First-principles data

C10H8N2S2 in P21/c (at 1.5 GPa) was studied in r2SCAN+rVV10, where its calculated energy band gap equals 2.7 eV.

Within GGA-PBEsol, WCuPb2O6 in Fm-3m (constrained to the Pb2MnWO6 lattice) is found to have a calculated energy band gap of 0.0 eV.

intermetallic FeTl$_2$ in #141 was studied in PBEsol+DMFT, where its calculated energy band gap equals 0.0 eV.

Within DSH, ZnSnCl$_6$ (zinc tin chloride) in #148 is found to have a calculated energy band gap of 4.1 eV.

Within GW (G0W0@r2SCAN), NaCuBi2O2S2 in P-4m2 is found to have a calculated energy band gap of 1.4 eV.

Within r2SCAN meta-GGA, ZrVSi in P-62m (on the lattice of ZrTiSi) is found to have a calculated energy band gap of 0.0 eV.

La$_2$Al$_2$Pb$_3$Ge (lanthanum aluminum lead germanide) in #156 (uniaxial ε_[11$\bar{2}$0] = +1.6%, ε$_⊥$ = 0) was studied in HSE06 hybrid DFT, where its calculated energy band gap equals 0.0 eV.

Within HSE06 hybrid DFT, intermetallic Ca$_2$RuCoSn$_4$ in #38 (under biaxial strain of +1.5% in the (001) plane, other dimensions fixed) is found to have a calculated energy band gap of 0.0 eV.

intermetallic TiMnFePt in #47 (-2.4% [001] uniaxial strain) was studied in PBEsol+DMFT, where its calculated energy band gap equals 0.0 eV.

Within HSE06 hybrid DFT, Pb3Sn2Se5 in I4/mmm (+1% biaxial strain in the (001) plane) is found to have a calculated energy band gap of 0.2 eV.

MoN in Pnma was studied in LAK, where its calculated energy band gap equals 0.0 eV. Measurements on MoN (P63mc) find a band gap of 0 eV (a metal, no gap).

intermetallic Nb$_2$VNi in #40 (+1.6% [010] uniaxial strain) was studied in HSE06 hybrid DFT, where its calculated energy band gap equals 0.0 eV.

K$_2$TeO$_2$F$_4$ in #87 (keeping the Rb$_2$TeO$_2$F$_4$ lattice) was studied in DFT-LDA, where its calculated energy band gap equals 3.2 eV.

RaPtCl$_6$ (radium platinum chloride) in #166 (under biaxial strain of +1.5% in the (0001) plane, other dimensions fixed) was studied in SG4, where its calculated energy band gap equals 1.6 eV.

Ag$_2$CoSnS$_4$ (silver cobalt tin sulfide) in #82 was studied in mBEEF, where its calculated energy band gap equals 0.8 eV.

Within DD-RSH-CAM, Sc2BiSbSe6 in Cm is found to have a calculated energy band gap of 1.5 eV.

Within HSE06+D3, C$_{17}$Fe$_5$NiO$_{16}$ in #2 is found to have a calculated energy band gap of 2.5 eV.

Within HSE06 hybrid DFT, intermetallic TaPt in #221 is found to have a calculated energy band gap of 0.0 eV. When TaPt (phase not stated) is measured, the band gap is 0 eV (a metal, no gap).

B-type Y$_2$O$_3$ (ε$_{biax}$ = +4.5% in the (010) plane) was studied in r2SCAN meta-GGA, where its calculated energy band gap equals 4.3 eV. In the lab, unstrained Y2O3 (Ia-3) shows a band gap of 5.6 eV (approximate).

Within HSE06 hybrid DFT, Ba$_3$HfMn$_2$O$_9$ (barium hafnium manganese oxide) in #156 is found to have a calculated energy band gap of 2.8 eV.

Within HSE06 hybrid DFT, Ga$_3$AlN$_3$P in #6 is found to have a calculated energy band gap of 0.8 eV.

Pd$_6$SbTe$_2$ in #107 (pressurized to 10 GPa) was studied in HSE06 hybrid DFT, where its calculated energy band gap equals 0.0 eV.

Within HSE12s, PuB$_{12}$ (plutonium boride) in #225 is found to have a calculated energy band gap of 0.0 eV.

Within GGA-PBEsol, Sr$_3$PtAl$_2$InGe$_2$ in #38 is found to have a calculated energy band gap of 0.0 eV.

Within HSE06 hybrid DFT, Zr$_3$Pt$_4$Sb$_2$As$_2$ in #121 is found to have a calculated energy band gap of 1.0 eV.

Within mTASK, Li2ZnGeS4 in Pmn21 is found to have a calculated energy band gap of 3.9 eV. Measurements on Li2ZnGeS4 (α, orthorhombic) find a band gap of 4.07 eV.

MnSn$_2$TaO$_8$ (manganese tin tantalum oxide) in #71 was studied in HSE12, where its calculated energy band gap equals 2.9 eV.

Li2Sn2Se3 in C2/m was studied in HSE06 hybrid DFT, where its calculated energy band gap equals 0.3 eV.

Y3ScPt4Ag4 in Cm (+2.4% uniaxial strain along [100]) was studied in HSE06 hybrid DFT, where its calculated energy band gap equals 0.0 eV.

Within r2SCANh, Ca$_6$SnSiO$_2$ in #123 (under biaxial strain of +2.4% in the (110) plane, other dimensions fixed) is found to have a calculated energy band gap of 0.5 eV.

Within MS1, Pt$_6$Te$_5$S in #155 (keeping the Pd$_6$Te$_5$S lattice) is found to have a calculated energy band gap of 0.0 eV.

Within CAM-B3LYP, Cd8SeTe7 in Fmm2 is found to have a calculated energy band gap of 3.8 eV.